First-principles data

Calculations on SrGe2 (Pnma) with r2SCAN meta-GGA yield a static permittivity of 20.6. With r2SCAN+U, with HSE06's ε∞, we obtain for H6 Mn1 O6 Ra2 (P21/c) a static permittivity of 14.7. With r2SCAN0, we obtain for caesium aluminate (CsAlO2) (Fd-3m) a static permittivity of 10.8. Calculations on silver gallium sulfide (AgGa5S8) (P-42m) with HSE06 hybrid DFT yield a static permittivity of 8.5. With PBEsol+U, we obtain for calcium niobium oxide (CaNb3O6) (Immm) (remark: relaxed again into space group Imm2) a static permittivity of 24.7. With r2SCANh, we obtain for potassium tantalum sulfide (KTaS5) (P21/c) a static permittivity of 8.7. Calculations on rock-salt BaO (Fm-3m) with PBE0 yield a static permittivity of 61.3. Measurements on it find a static permittivity of 34 (dielectric measurement up to radio frequencies). Calculations on niobium cobalt germanide (NbCoGe) (F-43m) with r2SCAN meta-GGA yield a static permittivity of 31.9.